r2SCAN predicts that trigonal Co3Fe2Ge in P-3m1 has an average volume per atom of 11.6 Å3/atom.

HSE06 predicts that rhombohedral SnMnF6 in R-3 has an average volume per atom of 16.2 Å3/atom. Experiment gives it a volume of 14.93 Å³/atom (diffraction).